| Crystal | Space group | System | Theory | Remark | Calculated E_gap [eV] | measured |
|---|---|---|---|---|---|---|
| TaVO5 | P4/nmm, #129 | - | mBJ | - | 2.75 | - |
| Li2SnWSe6 | R3, #146 | constrained to the Li2SnWS6 lattice | PBEsol | - | 0.00 | - |
| Cu3Mg2CdAs4 | P-42m, #111 | constrained to the Cu3Mg2CdP4 lattice | RPBE | - | 0.00 | - |
| In2GaAlO6 | P-6m2, #187 | -2.25% isotropic strain within the (0001) plane | r²SCAN | - | 2.37 | - |
| marcasite FeS2 | Pnnm, #58 | - | GW (G0W0 from PBE) | - | 0.88 | - |
| Y4AsPSe3 | P-6m2, #187 | - | revTPSS | - | 0.00 | - |
| Sc3Y2N5 | Immm, #71 | - | PW91 | doubtful: so small a gap may close between the k-points | 0.03 | - |
| ordered Na0.8Li0.2Br | I4/mmm, #139 | uniaxial ε_[001] = +1%, ε_⊥ = 0 | HSEsol | - | 5.10 | - |
| Sn4WS2Se8 | P3m1, #156 | - | HSE06 | - | 0.00 | - |
| VWSi4 | Cmmm, #65 | - | PBE | - | 0.00 | - |
| Fe3PtNi8 | C2/m, #12 | - | PBEsol | - | 0.00 | - |
| TiW | Pm-3m, #221 | uniaxially strained by -1.2% along [111] | PBE | - | 0.00 | - |
| Pb4S2SeTe | Cmmm | +2% uniaxial strain along [010], other dimensions held | PBE | - | 0.15 | - |
| SnSSe | - | freestanding sheet, biaxially strained in plane by +3% | HSE06 | - | 1.87 | - |
| TiO2-II | - | -1.5% biaxial strain in (001), no Poisson relaxation | PBE | - | 2.73 | TiO2 (Pbcn): band gap 3.18 eV (powder, nanostructure, valence-loss EELS and UV-VIS diffuse reflectance) |
| Ga2Al2Sb3As | R3m, #160 | -0.5% isotropic strain within the (11-20) plane | PBE | - | 0.17 | - |